DFT results

We ran r2SCAN+U on K2MgV2O7 (P42/mnm) and found that its volume is 17 Å³ per atom. In experiments on it, the volume is 16.62 Å³/atom (diffraction).

When orthorhombic Pt2HfO6 (Cmmm, no. 65) is calculated with r2SCAN, the volume is 11 Å³ per atom.

We ran r2SCAN on orthorhombic Ti3V5Al (Imm2, no. 44) and found that its volume is 15 Å³ per atom.

When tetragonal Pa2AlGe5 (P4/mmm, no. 123) is calculated with r2SCAN, the volume is 19 Å³ per atom.

When monoclinic SrLu3AlSiO9 (P2_1/c, no. 14) is calculated with r2SCAN, the volume is 13 Å³ per atom.

When rhombohedral MgCN2 (R-3m, no. 166) is calculated with HSE06, the volume is 11 Å³ per atom.

We ran r2SCAN on rhombohedral Ti2AlC (R-3m, no. 166) and found that its volume is 14 Å³ per atom.

When hexagonal Be5CN2 (P6_3mc, no. 186) is calculated with HSE06, the volume is 7 Å³ per atom.

When cubic SnWO4 (P2_13, no. 198) is calculated with r2SCANh, the volume is 17 Å³ per atom. Experimentally, SnWO4 (Pnna) has a volume of 13.65 Å³/atom (diffraction).

When tetragonal Cd2AuGaTe4 (I-42m, no. 121) is calculated with r2SCAN+rVV10, the volume is 32 Å³ per atom.

When Li6Mg2SnSe6 (R-3) is calculated with r2SCAN, the volume is 20 Å³ per atom.

When rhombohedral Si2O3 (R-3c, no. 167) is calculated with r2SCAN, the volume is 15 Å³ per atom.

When Mg13GaO12 (P4/nmm) (no spin) is calculated with r2SCAN, the volume is 10 Å³ per atom.

When orthorhombic Lu3O4Br (Cmcm, no. 63) is calculated with r2SCAN, the volume is 16 Å³ per atom.

When tetragonal ZnSe (P4/nmm, no. 129) is calculated with optB86b-vdW, the volume is 22 Å³ per atom. In the lab, ZnSe (F-43m) shows a volume of 22.76 Å³/atom (diffraction).

We ran PBEsol on hexagonal Hf2SiSe (P6_3/mmc, no. 194) and found that its volume is 19 Å³ per atom.

When cubic Pd2Al (Fm-3m, no. 225) is calculated with PBEsol, the volume is 16 Å³ per atom.

We ran r2SCAN on rhombohedral FeCoSi2 (R3, no. 146) and found that its volume is 11 Å³ per atom.

When rhombohedral Mg2HfB6 (R-3m, no. 166) is calculated with r2SCAN, the volume is 10 Å³ per atom.

When NaY2SeS2 (P63/mmc) is calculated with r2SCAN, the volume is 23 Å³ per atom.

We ran r2SCAN+rVV10 on orthorhombic Sr3Hf2S7 (Cmc2_1, no. 36) (spin-paired calculation) and found that its volume is 25 Å³ per atom.

We ran r2SCAN on orthorhombic PtCdAs2P4 (Pnnn, no. 48) and found that its volume is 20 Å³ per atom.

When orthorhombic Zn2InPN4 (Pmn2_1, no. 31) is calculated with HSE06, the volume is 12 Å³ per atom.

When monoclinic Al3Ti4Ta2NbO20 (C2/m, no. 12) is calculated with r2SCAN, the volume is 12 Å³ per atom.

We ran r2SCAN on cubic MgHf3N4 (Pm-3m, no. 221) and found that its volume is 11 Å³ per atom.